Calculated properties

MoNb₅N₆ (P6̄m2, hexagonal), +0.8% biaxial strain in the (0001) plane; MACE-MPA-0 (machine-learned potential); volume: 10.9 Å³ per atom
NiPt₅Mn₆ (Pmmm, orthorhombic); PET-OMat-S (machine-learned potential); volume: 14.6 Å³ per atom
HfW2TiO8 (P2/m), +1.2% biaxial strain in the (001) plane; PET-OMat-S (machine-learned potential) (remark: doubtful: it relaxed to a cell whose proportions differ from the given one's by over 8%); volume: 12.1 Å³ per atom
AlMoN₂ (P4/mmm, tetragonal); DFT-PBE; volume: 9.7 Å³ per atom
Al3NO3 (R-3m); DFT (LDA); volume: 8.9 Å³ per atom
CdI2-type MgI₂, +2.4% biaxial strain in the (0001) plane; PBE+D3(BJ); volume: 34.6 Å³ per atom [experiment: unstrained MgI2 (P-3m1): volume 34.18 Å³/atom (150 K, diffraction)]
InGaAsP (Pmc21); DFT-PBE; volume: 25.0 Å³ per atom
Ti₂NaCAs (P4mm, tetragonal), -3.6% uniaxial strain along [100]; DFT-PBEsol; volume: 18.9 Å³ per atom
cuprite-type Ag₂O; DFT (LDA); volume: 16.7 Å³ per atom [experiment: volume 17.98 Å³/atom (diffraction)]
GeO₂ (Pccn, orthorhombic), +1.5% biaxial strain in the (001) plane; DFT-PBEsol; volume: 16.5 Å³ per atom [experiment: unstrained GeO2 (P42/mnm): volume 9.20 Å³/atom (diffraction)]
NiBiO₃ (R3c, rhombohedral), spins alternating (0001) planes; DFT (LDA); volume: 10.7 Å³ per atom
Al₃CuPtTi (Amm2, orthorhombic), at 3 GPa; EAM (force field) (remark: doubtful: it relaxed to a cell whose proportions differ from the given one's by over 8%); volume: 15.0 Å³ per atom